According to HSE06 hybrid DFT, SnGaCuS4 in No. 74 has a theoretical electronic band gap of 1.46 eV.

Measurements on LiMnO2 (Pmmn) find a volume of 9.23 Å³/atom (diffraction). At the PBE0 level, o-lithium manganese dioxide shows a volume of 9.2 Å3/atom.

According to r2SCAN meta-GGA, AgInSnS4 in Imma has a volume of 22.6 Å3/atom.

At the HSE06 hybrid DFT level, BaPdS2 in Cmcm shows a theoretical electronic band gap of 1.50 eV.

According to r2SCAN meta-GGA, Ag2HgSiS4 in I-42m has a net magnetization of 0.00 μB/atom.

At the r2SCAN meta-GGA level, Ca3Pd7B2 in R-3m shows a ΔH_f of -0.66 eV/atom.

According to r2SCAN meta-GGA, RuMnAs4 in No. 10 has a shear modulus of 81 GPa and a modulus of elasticity in tension of 191 GPa.

At the r2SCAN meta-GGA level, Sn2Ni2Ce in No. 129 shows a D_calc of 8.27 g/cm³, an energy relative to the most stable decomposition products of 5 meV per atom, an E_coh per atom of 4.50 eV/atom and an electronic DOS g(E_F) of 0.65 per eV per atom.